Simulation summary

orthorhombic Ca$_{2}$RhIrGe$_{4}$ [Amm2, #38] by r²SCAN => cell volume per atom 19.0 A^3/atom
trigonal Cs$_{3}$SrMn$_{2}$Br$_{9}$ [P$\bar{3}$m1, #164] by r2SCAN+U+rVV10 => cell volume per atom 34.0 A^3/atom
rhombohedral Ba$_{3}$Ta$_{2}$S$_{8}$ [R$\bar{3}$m, #166] by r2SCAN+rVV10 => cell volume per atom 27.8 A^3/atom; vs lab value: Ba3Ta2S8 (P2/m): volume 25.06 Å³/atom (diffraction)
tetragonal ordered Mg$_{0.5}$Zn$_{0.5}$Te [I$\bar{4}$2d, #122] by r2SCAN+rVV10 => cell volume per atom 30.7 A^3/atom
monoclinic YMoN$_{3}$ [P2$_{1}$/m, #11] by r²SCAN => cell volume per atom 15.5 A^3/atom
monoclinic C$_{12}$H$_{32}$N$_{2}$O$_{9}$ [C2, #5] by r2SCAN+rVV10 => cell volume per atom 7.8 A^3/atom; vs lab value: volume 8.25 Å³/atom (120 K, diffraction)
monoclinic FeBO$_{3}$ [P2$_{1}$/c, #14] by r2SCAN+U => cell volume per atom 10.9 A^3/atom; vs lab value: FeBO3 (R-3c): volume 8.95 Å³/atom (diffraction)
tetragonal CaGa$_{2}$Al$_{6}$ [P4/mmm, #123] by r²SCAN => cell volume per atom 18.0 A^3/atom